Simulation summary

r²SCAN predicts that KNbO3 (space group Pm-3m) (+2% uniaxial strain along [001]) has a volume of 13 Å3/atom. Experiment gives unstrained KNbO3 (P4mm) a volume of 12.98 Å³/atom (diffraction). r²SCAN gives SiPdGe (space group Pnma) a volume of 17 Å3/atom. PET-MAD-S 1.6 (machine-learned potential) gives TiAgF6 (space group Fm-3m) a volume of 17 Å3/atom. In experiments on TiAgF6 (P-1), the volume is 14.10 Å³/atom (diffraction). r²SCAN predicts that hexagonal CaAl2As2 (space group P63/mmc) has a volume of 23 Å3/atom. GGA-PBEsol gives IrCuZnGa (space group I-4m2) (-1.2% biaxial strain in the (001) plane) a volume of 13 Å3/atom. rev-vdW-DF2 predicts that orthorhombic SnO (space group Pmn21) has a volume of 19 Å3/atom. When SnO (P4/nmm) is measured, the volume is 17.46 Å³/atom (diffraction). r²SCAN gives orthorhombic YHfNO2 (space group I212121) (at 5 GPa) a volume of 13 Å3/atom. PET-MAD-S 1.6 (machine-learned potential) gives BaSrHfS4 (space group Cmmm) a volume of 27 Å3/atom. r²SCAN gives rhombohedral V2Mn3CoGa2 (space group R3m) (remark: doubtful) a volume of 13 Å3/atom. HSE12s gives rhombohedral Ta2GaC (space group R-3m) a volume of 14 Å3/atom. HSE06 predicts that orthorhombic TiAu4 (space group Pnma) (+0.75% biaxial strain in the (001) plane) has a volume of 17 Å3/atom. GFN1-xTB (tight binding) predicts that Rh8Au (space group I4/mmm) has a volume of 15 Å3/atom. r²SCAN predicts that orthorhombic Sn2Pb3Si3 (space group Amm2) (+0.75% biaxial strain in the (001) plane) has a volume of 31 Å3/atom. PET-OMAD-S+D3(BJ) (machine-learned potential) predicts that rhombohedral Ag2SnCl6 (space group R-3) (-3% biaxial strain in the (0001) plane) has a volume of 22 Å3/atom. r2SCAN+D3(BJ) predicts that trigonal Hf2Pt2S3Se5 (space group P3m1) (at 8 GPa) has a volume of 19 Å3/atom. PET-OMat-S (machine-learned potential) predicts that trigonal Hf3ZrC2S2 (space group P3m1) has a volume of 15 Å3/atom.